DFT results

According to r²SCAN+D3(BJ), a neutral vacant Se site in SnPtS2Se2 in P2/m, no. 10 (supercell size: 24 atoms, reference: pure elements) has an energy of formation of 2.2 eV.
According to PBEsol, GeSi2O6 in C222, no. 21 has a me* of 0.54 m_e.
At the PBEsol level, AlH3 in Pnnm, no. 58 shows a unit-cell parameter a of 5.420 Å, a b-axis length of 7.348 Å and a unit-cell edge length c of 5.746 Å. Experimentally, it has a = 5.381, b = 7.356, c = 5.775 Å (293 K, diffraction, on the paper's own axes).
At the r²SCAN+rVV10 level, γ-CuTi-type ZrAg shows a DOS near EF (about ±0.4 eV) of 0.522 states/eV per atom.
According to PW91, the (110) surface of AgCd in Pm-3m (11.7 Å film) (remark: doubtful: it includes the strain energy of another functional's geometry) has a surface energy of 0.8 J m⁻².
At the PBEsol level, ScVMnCo in P4mm, no. 99 shows a heat of formation of -0.2 eV per atom.
According to HSE06, the (100) surface of In2AlSb2As in Imm2 (8.8 Å film) has a calculated minimum direct band gap of 1.522 eV.
At the PBEsol+D3(BJ) level, a two-dimensional (2D) nanosheet of 4H-PbI2 (2-layer-thick film) shows a me* of 0.26 m_e.
At the PBEsol level, SnGeSi(100) in C2/m, no. 12 (H-capped slab of thickness 6.2 Å) shows a centre-to-centre vertical distance between the film's highest and lowest atoms other than hydrogen of 4.054 Å and a minimum interatomic distance excluding H atoms of 2.386 Å.
According to RPBE, BaNbO3 in R-3m, no. 166 has a DOS near EF (about ±0.4 eV) of 0.261 states/eV per atom.
At the r2SCAN level, a neutral Bi interstitial in pyrite-type PtBi2 in Pa-3 (24-atom cell, Bi-rich) (remark: doubtful: it includes the strain energy of another functional's geometry) shows an energy of formation of 4.2 eV.
According to PBEsol, the (11-20) surface of InAlAsP in P3m1 (6.2 Å film) has an ionization energy of 5.4 eV.
At the PBE level, the (11-20) surface of SrMgSeTe in R3m (4.3 Å film) shows a mean NN distance of 2.710 Å, a film thickness measured between the outermost atomic centers of 2.798 Å and a closest atom–atom distance of 2.552 Å.
At the r²SCAN+D3(BJ) level, a P atom occupying a Se lattice site (site 1 of 2) in alpha-AuSe (on 1 of 12 sublattice sites) shows a unit-cell parameter a of 11.95 Å, a b-axis length of 3.749 Å, a unit-cell edge length c of 8.441 Å, an average distance from the impurity site to the 3 nearest atoms of 2.362 Å and an atomic volume change ΔΩ/Ω0 of -1.476 %.
At the PBE level, a Hf atom occupying a W lattice site (site 2 of 2) in WMoN2 in P3m1, no. 156 (on 1 of 8 sublattice sites) shows a DOS near EF (about ±0.4 eV) of 0.435 states/eV per atom.
According to PBE, Si3Ge3N8 in R-3m has a ρ of 5.283 g/cc, a mean NN distance of 1.901 Å, a unit-cell parameter a of 5.677 Å, a unit-cell edge length c of 13.99 Å, a mean bond length at the Si site for 4-fold coordination of 1.902 Å and a mean bond length at the Ge site for 4-fold coordination of 1.922 Å.
At the PBEsol level, a (111)-oriented film of ScIr3 (roughly 9 Å in thickness, outermost Sc sites occupied by Ti) shows a mean NN distance of 2.640 Å, a distance between the outermost atomic planes of 6.586 Å and a nearest-neighbour separation between a substitutional atom and the host film of 2.591 Å.
According to LDA, a Ge atom occupying a Si lattice site in fluorite-type NiSi2 (on 1 of 16 sublattice sites) (remark: doubtful: it includes the strain energy of another functional's geometry) has a substitution energy of 0.5 eV.
At the HSE06@PBE level, YAlO3(11-20) in R-3c, no. 167 (thickness t = 10.6 Å) shows an ionization energy of 7.7 eV.
According to PW91, GeSiCSn(11-20) in P3m1, no. 156 (thickness t = 7.5 Å) (remark: doubtful: it includes the strain energy of another functional's geometry) has a surface energy of 0.8 J m⁻².
According to optB86b-vdW, Sn2SiGe3N8 in Pm, no. 6 (remark: doubtful: it includes the strain energy of another functional's geometry) has a heat of formation of -0.1 eV per atom.
At the LDA level, YFeNi2Pt2 in Amm2, no. 38 shows a magnetic moment of 0.5 μ_B/atom.
At the revPBE level, Y4BiSbS3 in P-6m2 (remark: doubtful: it includes the strain energy of another functional's geometry) shows a heat of formation of -1.4 eV per atom.
At the PBEsol level, As substituting for S (next to 3 Cd and 1 Hg) in Cd2HgZnS4 in P3m1 (25% As) shows a calculated energy of the lowest unoccupied state relative to the highest occupied state of 0.000 eV.
According to r2SCAN, a two-dimensional (2D) nanosheet of MgBrI in P3m1, no. 156 (2-layer-thick film) (remark: doubtful) has an ionization energy of 6.5 eV.
At the WC level, a two-dimensional (2D) nanosheet of MoSe2 shows a calculated electronic band gap of 1.5 eV.
According to r2SCAN, a neutral vacant Al site (next to 8 Al, 3 Ti and 1 W) in TiWAl6 in C2/m, no. 12 (24-atom simulation cell) has a DOS near EF (about ±0.4 eV) of 0.365 states/eV per atom.
At the HSE06@PBE level, SiGe in P6_3/mmc, no. 194 shows a calculated electronic band gap of 1.0 eV. Experimentally, Si0.5Ge0.5 (alloy, amorphous) has an optical gap of 1.45 eV (film, hydrogenated a-Si,Ge:H, about 50 at.% Ge, glow discharge, Tauc plot).
According to PBEsol, Ga3NPAs(010) in Cm, no. 8 (thickness t = 7.3 Å) has a surface energy of 0.7 J m⁻².
At the PBEsol level, Ca2GaTaO6 in I4/m, no. 87 shows an average volume per atom of 12 Å³ per atom.
At the LDA level, a (110) film of ZnS (about 10 Å thick) shows a calculated minimum direct band gap of 2.274 eV.
At the LDA level, a two-dimensional (2D) nanosheet of ScSbSe2Te in R3m, no. 160 (2-layer-thick film) shows an energy of cleavage of 0.4 J m⁻².